formula & space group & measured & functional & average volume per atom [A^3/atom] \\
\hline
NaTc$_2$As$_2$ & I4/mmm & - & r2SCAN & 20 \\
BaSb & P6$_3$/mmc & - & r2SCAN+rVV10 & 43 \\
U2Co2Sn & P4/mbm & - & r2SCAN & 19 \\
cesium lead fluoride & R3c & volume = 21.84 Å³/atom (diffraction) & r2SCAN & 22 \\